First-principles data

ordered Hf0.5Zr1.5Zn in P4mm, No. 99 by BEEF-vdW -> mean atomic volume 20.5 Å3/atom
uzonite (As4S5), under 1 GPa by rVV10 -> mean atomic volume 24.3 Å3/atom; vs experiment: As4S5 (P21/m) at ambient pressure: volume = 25.16 Å³/atom (diffraction)
Mg6Pd2Al in P-3m1, No. 164 by HISS -> mean atomic volume 18.2 Å3/atom
Na2In2SiGe3O12 in P1, No. 1 by r²SCAN -> formation enthalpy -2.09 eV atom⁻¹
AuPO4 in I-4, No. 82, fixed AuAsO4 cell by HSE06 -> theoretical electronic band gap 2.95 eV
K2Te in P4/nmm, No. 129 by PBEsol (remark: without LO-TO splitting) -> highest Γ-point phonon frequency 149 cm⁻¹
YSF in P63mc by HSE06 -> theoretical electronic band gap 4.27 eV
chalcopyrite ZnSiN2, under biaxial strain of -2% in the (110) plane by PBEsol -> mean atomic volume 9.9 Å3/atom
BaCaPI in R3m, No. 160 by ωB97X -> theoretical direct gap Eg,dir 6.811 eV
Ge2Sn2Si3C in Amm2, No. 38 by PBEsol -> electronic DOS in a window of about ±0.4 eV centered on the Fermi energy 0.124 states/eV per atom, Voigt–Reuss–Hill shear modulus 45.63 GPa, VRH Young's modulus 114.2 GPa, highest zone-center phonon frequency of the computed cell 536.4 cm⁻¹, Poisson's ratio (Hill) 0.252, hardness (Vickers, empirical estimate) 6.890 GPa
CsLiCu2Br4 in I222, No. 23 by LDA -> directional harmonic mean hole mass ⟨1/mh*⟩⁻¹ 1.633 mₑ
Ta2Ru3C2N3 in P3m1 by r²SCAN -> ρ 11.19 g/cm3, nearest-neighbor distance averaged over all atoms 2.050 Å, a 2.958 Å, unit-cell edge length c 14.31 Å, Ru-site bond length averaged over the 6 nearest neighbours 2.253 Å
NbCoMo4 in Cmmm, No. 65 by r2SCAN+rVV10 -> total magnetic moment per atom 0.39 Bohr magnetons per atom
Na2TlTaSe4 in I-42m, No. 121 by MACE-MPA-0 (machine-learned potential) -> lowest optical phonon frequency at Γ (imaginary shown as negative) -30.84 cm⁻¹
Co4HfV3 in Im-3m, No. 229 by r²SCAN -> formation enthalpy -0.17 eV atom⁻¹
Ti2GeSi2 in Immm, No. 71 by HSEsol -> theoretical electronic band gap 0.00 eV
alpha-Ti, (10-10)-plane biaxial strain: +2.4%, cell clamped out of plane by HSE06 (remark: without LO-TO splitting) -> highest Γ-point phonon frequency 177 cm⁻¹
RbY2TlSe4 in P-6m2, No. 187 by PBEsol -> mean atomic volume 28.6 Å3/atom
Ba2MgS2Br2 in I4/mmm, No. 139, under biaxial strain of +1% in the (100) plane by PBEsol -> strain energy 1.401 meV per atom, ⟨σ∥⟩ (tension positive) 0.775 GPa
ScRbO2 in P6_3/mmc, No. 194 by r2SCAN+D3(BJ)-ATM -> lowest optical phonon frequency at Γ (imaginary shown as negative) -109.8 cm⁻¹, orientationally averaged electronic relative permittivity εr,∞ 3.647, static refractive index n(0) averaged over directions 1.910
SrZn3Si in I4mm, No. 107 by r²SCAN -> ρ 5.381 g/cm3, nearest-neighbor distance averaged over all atoms 2.662 Å, a 4.229 Å, unit-cell edge length c 10.76 Å, mean first-shell distance ⟨R⟩ for the Zn site 2.561 Å
K2HfCl2I4 in C2/m, No. 12 by r²SCAN -> formation enthalpy -1.76 eV atom⁻¹
Gd6TeO12 in R-3, No. 148 by SevenNet-l3i5 (machine-learned potential) -> mean atomic volume 14.5 Å3/atom
CaAl2S4 in Cccm, No. 66 by PET-OMAD-S (machine-learned potential) -> Voigt–Reuss–Hill shear modulus 24.33 GPa, VRH Young's modulus 60.74 GPa, highest zone-center phonon frequency of the computed cell 508.1 cm⁻¹, Poisson's ratio (Hill) 0.248, isotropic aggregate VP 5.408 km/s, transverse sound velocity vt of the polycrystalline aggregate 3.131 km/s
Ag8Ge in I4/mmm by vdW-DF-cx -> formation enthalpy 0.03 eV atom⁻¹
Zn4HgS5 in R3m by PBEsol -> mean atomic volume 20.3 Å3/atom
Ag3Zn2Al in Cmmm, No. 65 by LDA -> electronic DOS in a window of about ±0.2 eV centered on the Fermi energy 0.212 states/eV per atom
Be3ZnSeTe3 in Pm, No. 6, under biaxial strain of -1% in the (100) plane by r²SCAN -> lowest optical phonon frequency at Γ (imaginary shown as negative) 57.48 cm⁻¹
ordered Ta1.5Nb2.5Pt in Amm2, No. 38, applied [010]–[100] shear of +1.2% by PET-MAD-S 1.6 (machine-learned potential) (remark: without LO-TO splitting) -> highest Γ-point phonon frequency 225 cm⁻¹
Al in Fm-3m, -3.6% uniaxial strain along [111], other dimensions held by PBEsol -> electronic DOS in a window of about ±0.2 eV centered on the Fermi energy 0.373 states/eV per atom, average Fermi velocity 14.82 10⁵ m/s, directionally averaged bare plasma frequency 12.41 eV, basal-plane Drude plasma energy ħω_p 12.60 eV, Drude plasma energy ħω_p along the c axis 12.02 eV, bulk resistivity × MFP, directional mean 5.033 10⁻¹⁶ Ω m²; vs experiment: unstrained Al (Fm-3m): plasma energy = 15.2 eV (from fit of measured dielectric function to free-electron model, optical), plasma energy = 14.8 eV, product of resistivity and mean free path = 7.6 10⁻¹⁶ Ω m² (single crystal, by Fuchs' model, residual resistivity against thickness); unstrained Al (fcc, Fm-3m): plasma energy = 14.75 eV (optical)
ordered Cu3In0.5Ga0.5 in P-6m2, No. 187 by PET-MAD-S 1.6 (machine-learned potential) -> formation enthalpy -0.05 eV atom⁻¹
K5InO2S in P4/mmm by SCAN+rVV10 -> mean atomic volume 28.2 Å3/atom